Mn5B2P (I4/mcm): theory against experiment

Lattice constant c. Calculations give 10.28 Å with GGA-PBE. Measurements give 10.49 Å (powder) and 10.475 Å (295 K, X-ray powder diffraction).

Net moment. Calculations give 1.315 μB/atom with r²SCAN and 1.005 μB/atom with GGA-PBE. Experiment gives 0.6675 μB (saturation moment per atom, polycrystal, 5 K, SQUID magnetometry).

Lattice constant a. Calculations give 5.505 Å with GGA-PBE. Measurements give 5.54 Å (powder) and 5.533 Å (295 K, X-ray powder diffraction).